| crystal | symmetry | system | theory | remark | result | experimental value |
|---|---|---|---|---|---|---|
| monoclinic VInO4 | No. 12 | point defect C_O (site 4 of 5), 1 in 16 | r²SCAN | doubtful: differences from other cells or methods may come from unequal k-meshes, smearings or other settings | largest spin moment on one atom 0.956 μB | - |
| monoclinic NiMnS4 | No. 12 | nanosheet, 1 layer | r²SCAN | - | largest spin moment on one atom 3.021 μB | - |
| cubic AlCuAgMn | No. 216 | - | r²SCAN | - | largest spin moment on one atom 3.762 μB | - |
| 2H-SnS2 | P-3m1 | N substituting for S, 1 in 18 | r2SCAN+D3(BJ) | doubtful | largest spin moment on one atom 0.602 μB | - |
| tetragonal FeNb3 | No. 123 | - | OFR2 | doubtful | largest spin moment on one atom 1.001 μB | - |
| orthorhombic VCa2O4 (010) surface | No. 55 | 9.2 Å film | GGA-PBEsol | - | largest spin moment on one atom 0.810 μB | - |
| two-layer pseudowollastonite (CaSiO3) | No. 15 | point defect Cr_Si (site 2 of 2), 1 in 6 | r²SCAN | doubtful: two programs disagree under PBEsol | largest spin moment on one atom 1.566 μB | - |
| monoclinic FeYF6 (100) surface | No. 12 | 13.1 Å film | HISS | - | largest spin moment on one atom 4.329 μB | - |
| orthorhombic SnMg2SiN4 | No. 17 | point defect V_Si^0, 32-atom cell | r²SCAN | - | largest spin moment on one atom 0.724 μB | - |
| hexagonal ScFrSe2 | No. 194 | point defect Ra_Fr, 1 in 8 | HSE | doubtful | largest spin moment on one atom 0.027 μB | - |
| tetragonal NdOBr | No. 129 | - | rev-vdW-DF2 | - | largest spin moment on one atom 2.864 μB | - |
| orthorhombic Si2N2O | No. 36 | point defect Nb_Si, 1 in 16 | r²SCAN | doubtful: two programs disagree under PBEsol | largest spin moment on one atom 0.480 μB | - |
| triclinic RuLaBa2O6 | No. 2 | - | PBEsol+SOC | not the ground state | largest spin moment on one atom 1.934 μB; largest orbital moment on one atom, in size 0.030 μB | ordered moment = 1.96 μB (powder, for Ru, neutron diffraction) |
| triclinic IrLi3O4 | No. 2 | - | MS0 | - | largest spin moment on one atom 1.095 μB | - |
| orthorhombic Cu2CoSc3 (010) surface | No. 65 | 13.4 Å film | r²SCAN | doubtful | largest spin moment on one atom 1.083 μB | - |
| orthorhombic CuGeO3 | - | point defect P_O (3-fold site), 1 in 24 | mBEEF | not the ground state | largest spin moment on one atom 0.718 μB | - |
| monoclinic CrClBr2 | No. 12 | nanosheet, 2 layers | HSE | - | largest spin moment on one atom 2.822 μB | - |
| orthorhombic GaZn2NO2 | No. 36 | point defect Pb_Ga, 1 in 6 | r2SCAN+rVV10 | - | largest spin moment on one atom 0.190 μB | - |
| tetragonal MnUBa2S4O2 | No. 139 | - | PBEsol+SOC | - | largest spin moment on one atom 4.076 μB; largest orbital moment on one atom, in size 0.693 μB | - |
| triclinic FePO4 | No. 2 | - | HLE16 | - | largest spin moment on one atom 4.028 μB | FePO4 (Pnma): ordered moment = 4.15 μB (for Fe, at 2 K, by neutron diffraction, on a powder) |
| monoclinic PuCs2O2Cl4 | No. 12 | - | r²SCAN | doubtful: the run may have ended in a false, metastable or unconverged electronic or spin state | largest spin moment on one atom 2.391 μB | - |
| triclinic NiTeO4 | No. 2 | - | r²SCAN | - | largest spin moment on one atom 1.677 μB | - |
| Ta2MoCrN4 | P-6m2 | (11-20) surface, 5.7 Å film | r2SCAN+rVV10 | doubtful: the result may have an error that comes from the set-up or the analysis | largest spin moment on one atom 2.451 μB | - |
| orthorhombic NiCo2AgF8 (010) surface | No. 65 | 10.2 Å film | HSEsol | not the ground state | largest spin moment on one atom 3.056 μB | - |